Simulation summary

With PBE+D3(BJ), we obtain for ScNbPSe<sub>2</sub> (space group R3m) (on the lattice of ScNbPTe2) an avg. NN distance r<sub>NN</sub> of 2.598 angstrom and an average distance from the Se site to its 3 nearest neighbors of 2.638 angstrom.
With PET-OMat-S (machine-learned potential), we obtain for AuLiI2 (space group R3m) a heat of formation of -0.7 eV atom⁻¹.
With r²SCAN, we obtain for Zr2W3N5 (space group I4/mmm) a mean density of states in a window of roughly ±0.2 eV centred on E<sub>F</sub> of 0.534 states/eV per atom.
Calculations on cuprous aluminate (space group R3m) with PBE (remark: doubtful) yield a mean density of states in a window of roughly ±0.2 eV centred on E<sub>F</sub> of 0.308 states/eV per atom.
Calculations on CdHgSe2 (space group P-4m2) (-4.5% biaxial strain in the (001) plane) with r²SCAN+rVV10 yield a total energy per atom referenced to zero strain of 15.33 meV atom⁻¹ and a mean biaxial stress (tension positive) of -1.913 GPa.
With r²SCAN, we obtain for WIr<sub>3</sub>O<sub>8</sub> (space group Cmmm) a mean density of states in a window of roughly ±0.4 eV centred on E<sub>F</sub> of 0.409 states/eV per atom.
Calculations on ZrTiN<sub>2</sub> (space group P-6m2) (+1.5% biaxial strain in the (0001) plane) with PBEsol yield a unit-cell edge length a of 3.094 angstrom, a lattice constant c of 5.224 angstrom, a ρ of 6.408 g/cm^3, an avg. NN distance r<sub>NN</sub> of 2.195 angstrom, a minimum first-shell distance around Ti of 2.176 angstrom and a maximum distance from Ti to its first-shell neighbors of 2.176 angstrom.
Calculations on SrMnAs<sub>2</sub>O<sub>7</sub> (space group P-1) with PBE+U yield a unit-cell edge length a of 5.791 angstrom, a cell parameter along the b axis of 7.175 angstrom and a lattice constant c of 7.508 angstrom.
Calculations on Cr<sub>4</sub>S<sub>3</sub>Se<sub>3</sub> (space group R3) with PBEsol yield a maximum local spin moment of 2.587 μB.
With PBE, we obtain for Tl<sub>6</sub>Sb<sub>5</sub>Bi (space group P-4m2) an incompressibility of 29 GPa.
Calculations on In<sub>3</sub>GaP<sub>4</sub> (space group P-43m) (-3% biaxial strain in the (001) plane, other dimensions held) with PW91 yield a hole eff. mass (directional harmonic avg.) of 0.194 m_0.
With vdW-DF-cx, we obtain for BN (space group Fmm2) (+1% uniaxial strain along [010]) a computed bandgap of 3.1 eV. In experiments on unstrained BN (hexagonal, P63/mmc), the band gap is 5.9 eV.
Calculations on titanium dioxide-II with PBE yield a computed bandgap of 2.7 eV. Measurements on TiO2 (Pbcn) find a band gap of 3.18 eV (powder, nanostructure, valence-loss EELS and UV-VIS diffuse reflectance).
Calculations on Ba2RuSnO6 (space group P4/mmm) with PBE (remark: doubtful) yield a maximum local spin moment of 1.515 μB.
With PET-OMAD-S (machine-learned potential), we obtain for Cu3Au-type TaIr<sub>3</sub> an incompressibility of 323 GPa.
Calculations on ZrScInC (space group P-6m2) with PET-OMat-S (machine-learned potential) yield an incompressibility of 88 GPa.